DFT results

Q: What does DFT (LDA) give for Bi2Sb2S3Se3 (space group Cm)?
A: The calculated bandgap energy is 0.22 eV.

Q: What does PBE+D3(BJ) give for a sheet of rhombohedral BiI3 (space group R-3) (1 layer)?
A: The calculated bandgap energy is 2.56 eV.
When BiI3 (6-layer polytype, R-3) is measured, the band gap is 2.8 eV (film, 1 layer, scanning tunnelling spectroscopy).

Q: What does LDA+SOC give for a 2D sheet of 1T-platinum diselenide (layer number N = 1)?
A: The calculated bandgap energy is 1.09 eV.
Experiment gives PtSe2 (layered 1T, P-3m1) a band gap of 0.6 eV (few layers, 2 layers, scanning tunneling spectroscopy).

Q: What does HSEsol give for GeBi2Te4 (space group R-3m)?
A: The calculated bandgap energy is 0.86 eV.
Experiment gives GeBi2Te4 (R-3m) a band gap of 0.18 eV.

Task: estimate the rev-vdW-DF2 result for a 2D sheet of Ge2SeTe (space group P21/m) (layer count 2) (remark: doubtful: the cells may differ in a second way, such as a distortion that only some of them made, so their differences needn't come from the stated change).
Answer: calculated bandgap energy 0.41 eV

Q: What does hybrid DFT (HSE06) give for MnCrAl2O4Cl4 (space group Fmm2)?
A: The calculated bandgap energy is 1.81 eV.

Q: What does GW (G0W0 from PBE) give for Na3LiH4 (sodium lithium hydride) (space group Pm-3m)?
A: The calculated bandgap energy is 5.72 eV.

Q: What does DFT (PBEsol) give for the (10-10) surface of ZrRu2 (space group P63/mmc) (13.3 Å film)?
A: The calculated bandgap energy is 0.00 eV.
Measurements on bulk ZrRu2 (C14, P63/mmc) find a band gap of 0 eV (a metal, no gap).